compound, space group, experiment, functional, remark, result
Nb2SnC MAX phase, -, Young's modulus = 216 GPa (211 MAX phase), rev-vdW-DF2, -, polycrystalline shear modulus G 83.9 GPa; Young's modulus (isotropic average) 216 GPa; aggregate Poisson's ratio 0.286; elastic stiffness c11 261 GPa; elastic stiffness c12 102 GPa; elastic stiffness c13 132 GPa
matlockite-type SrClF, -, -, r²SCAN+D4, -, formation energy -3.65 eV per atom
B33 ZrPd, -, -, r2SCAN, -, mean atomic volume 19.0 Å^3/atom
P2Se5, P2_1/c, -, r²SCANh, -, formation energy -0.05 eV per atom
alpha-Sm, R-3m, "ordered moment = 0.1 μB (rhombohedral, for Sm)", AM05, 4f moments left out, Sm spin moment 0.00 Bohr magnetons
tetragonal CsO2, -, formation enthalpy = -295 kJ/mol (CaC2 type), LAK, -, formation energy -0.98 eV per atom
Ru2MnGe, Fm-3m, "a = 5.985 Å (L21, 298 K)", r2SCAN, -, lattice parameter a 5.972 Å
CsOH, Cmc2_1, -, optB86b-vdW, -, mean atomic volume 18.1 Å^3/atom
ilmenite NaBiO3, R-3, -, rev-vdW-DF2, -, formation energy -1.26 eV per atom
BaLa2In2S7, Pbam, -, HSE06+D3, -, computed electronic band gap 2.12 eV
Eu3S4, I-43d, -, PBE0, -, formation energy -1.93 eV per atom
TlTaS3, Pnma, "a = 9.228, b = 3.503, c = 14.209 Å (diffraction, on the paper's own axes)", PBEsol, -, lattice parameter a 9.138 Å; b-axis lattice constant 3.465 Å; c 14.156 Å
ZnMn2O4, I41/amd, "highest zone-centre phonon = 679 cm⁻¹ (tetragonal spinel, ceramic, 300 K, micro-Raman scattering)", HSE06+D3, without LO-TO splitting, highest Γ-point phonon frequency 707 cm⁻¹
NaCl-type CeS, -, -, BLYP, -, polycrystalline shear modulus G 43.5 GPa; Young's modulus (isotropic average) 106 GPa; aggregate Poisson's ratio 0.216; elastic stiffness c11 168 GPa; elastic stiffness c12 9.4 GPa; elastic stiffness c13 9.4 GPa
topaz-OH (Al2SiO4(OH)2), Pnma, -, AM05, -, mean atomic volume 8.2 Å^3/atom
rock-salt EuS, Fm-3m, "C11 = 130 GPa (ultrasonic velocity), C12 = 11 GPa (ultrasonic velocity)", r²SCAN+D4, -, polycrystalline shear modulus G 42.1 GPa; Young's modulus (isotropic average) 101 GPa; aggregate Poisson's ratio 0.198; elastic stiffness c11 147 GPa; elastic stiffness c12 10.1 GPa; elastic stiffness c13 10.1 GPa